We ran rVV10 on germanium(IV) bromide (GeBr₄) in I-42m (6 GPa) and found that its calculated direct gap Eg,dir is 1.780 eV.
When C2H4N2NiS4 in P21/c is calculated with rVV10, the E_form is -0.2 eV per atom.
When NiPt in P2/m (uniaxial [001] strain of +2%) is calculated with vdW-DF2, the electronic density of states near the Fermi level (within about 0.4 eV) is 1.504 states/eV per atom, the spin polarization ratio near the Fermi energy is -33.99 % and the max. atomic spin moment ms is 0.666 μ_B. Measurements on unstrained Ni0.5Pt0.5 (alloy, Fm-3m) find an ordered moment of 0.28 μB (for Ni, magnetic diffuse neutron scattering).
We ran PBEsol on Sr₂SiCN₄ in C2/m ((001) in-plane biaxial strain of -2.4%) and found that its static dielectric constant ε0 is 8.
When HoCo3Cu2 in P6/mmm is calculated with r2SCAN, the calculated band-gap energy is 0.0 eV.
When Mn₂Fe₃Pt₂Ni₃ in P4/mmm is calculated with PET-OMat-S (machine-learned potential) (remark: not the ground state), the Voigt–Reuss–Hill shear modulus is 69.54 GPa, the Young's modulus (Voigt–Reuss–Hill average) is 183.9 GPa, the elastic constant C11 is 267.1 GPa, the elastic constant C12 is 77.61 GPa, the elastic constant C13 is 158.3 GPa and the elastic constant C33 is 244.0 GPa.
We ran vdW-DF-C09 on Pb3CdS4 in Imma and found that its orientationally averaged effective hole mass (harmonic average) is 0.247 mₑ.
We ran PET-OMat-S (machine-learned potential) on L10 CoPt in P4/mmm (+0.5% uniaxial strain along [001]) and found that its strain-induced change in total energy is 0.182 meV atom⁻¹ and its uniaxial stress σ (positive in tension) is 0.875 GPa.
We ran r2SCAN on Pb₂PdO₃ in Immm and found that its V/N is 16 Å³ per atom.
When La₂Ga₂ZnCd in P-3m1 is calculated with PBEsol (remark: without LO-TO splitting), the highest-frequency Γ mode without LO–TO splitting is 195 1/cm.
We ran PET-MAD-S 1.6 (machine-learned potential) on Ag₂AlGaSSe₃ in P1 and found that its Voigt–Reuss–Hill shear modulus is 16.11 GPa, its Young's modulus (Voigt–Reuss–Hill average) is 43.33 GPa, its Hill-averaged Poisson ratio is 0.345, its longitudinal wave velocity of the polycrystalline aggregate is 3.660 km/s, its S-wave velocity of the polycrystalline material is 1.780 km/s and its θD from the mean sound velocity is 207.2 K.
When Hf4AuAsO2 in P-6m2 is calculated with r2SCAN, the electronic density of states near the Fermi level (within about 0.2 eV) is 0.469 states/eV per atom.
We ran MACE-MPA-0 (machine-learned potential) on TiIr₂Al in Fm-3m (remark: doubtful: the cell is unstable against strain in DFT) and found that its elastic constant C11 is 232.3 GPa, its elastic constant C12 is 268.6 GPa and its elastic constant C44 is 118.4 GPa.
We ran TPSSh on BeZnTe₂ in Pm and found that its calculated direct gap Eg,dir is 2.634 eV.
We ran PBEsol on Pb₂Ca₂SbBiSe in I4mm and found that its V/N is 33 Å³ per atom.
When KLiSn₄Br₁₀ in I422 is calculated with PBEsol (remark: doubtful), the me* is 0.39 mₑ.
We ran PBEsol on V2GaB in P63/mmc and found that its electronic density of states near the Fermi level (within about 0.2 eV) is 0.353 states/eV per atom, its Voigt–Reuss–Hill shear modulus is 109.8 GPa, its Young's modulus (Voigt–Reuss–Hill average) is 271.3 GPa, its elastic constant C11 is 289.5 GPa, its elastic constant C12 is 108.7 GPa and its elastic constant C13 is 111.7 GPa.
When Rb₃SiTe₃ in C2/m is calculated with SevenNet-0 (machine-learned potential), the E_form is -0.9 eV per atom.
When WMo in Cmm2 ((001) in-plane biaxial strain of +1%) is calculated with r2SCAN, the maximum first-shell bond length around tungsten is 2.769 Å and the out-of-plane strain normal to (001) is -0.879 %.
When Si₄Ge₃Sn in Cmm2 is calculated with r2SCAN, the V/N is 23 Å³ per atom.
We ran HSE06 on MgZn₂Cl₆ in C2/m and found that its calculated band-gap energy is 5.9 eV.
When SrBi₂Se₆ in P-31m is calculated with r2SCAN, the E_form is -0.5 eV per atom.
When Hf₅Ti₂N₃ in R-3m is calculated with r2SCAN, the electronic density of states near the Fermi level (within about 0.2 eV) is 0.596 states/eV per atom.
We ran LDA on HfPtO₄ in I4₁md (remark: doubtful: it includes the strain energy of another functional's geometry) and found that its E_form is -2.3 eV per atom.
When Hf3TiRh4Si4 in P-1 is calculated with r2SCAN, the electronic density of states near the Fermi level (within about 0.4 eV) is 0.604 states/eV per atom and the energy relative to the Pm ordering is 0.439 meV atom⁻¹.
We ran HLE17 on As₂S₂Se in R3m (remark: doubtful) and found that its orientationally averaged effective hole mass (harmonic average) is 0.607 mₑ.
When KIrSe₂ in P-3m1 is calculated with r2SCAN, the elastic constant C13 is 34.28 GPa, the elastic constant C33 is 89.62 GPa, the elastic constant C44 is 30.21 GPa, the Hill-averaged Poisson ratio is 0.262, the longitudinal wave velocity of the polycrystalline aggregate is 4.034 km/s and the S-wave velocity of the polycrystalline material is 2.292 km/s.
We ran PET-OMat-S (machine-learned potential) on Ag₂AuCu₅ in Amm2 (5 GPa) and found that its V/N is 14 Å³ per atom.
When SrTaNO₂ in Pmc2₁ (uniaxial [010] strain of +1%) is calculated with r2SCAN, the V/N is 13 Å³ per atom.
We ran PBEsol on TaVSi₆C₈ in Pm (uniaxial [100] strain of -1.5%) and found that its electronic density of states near the Fermi level (within about 0.4 eV) is 0.242 states/eV per atom, its spin polarization ratio near the Fermi energy is 1.49 %, its max. atomic spin moment ms is 0.447 μ_B, its strain-induced change in total energy is 3.204 meV atom⁻¹ and its uniaxial stress σ (positive in tension) is -5.865 GPa.
We ran TM on Ni9Al2Si in P4/mmm (at 3 GPa) and found that its electronic density of states near the Fermi level (within about 0.4 eV) is 0.899 states/eV per atom.
We ran r2SCAN on Sr₄MgS₅ in I4/mmm and found that its E_form is -2.2 eV per atom.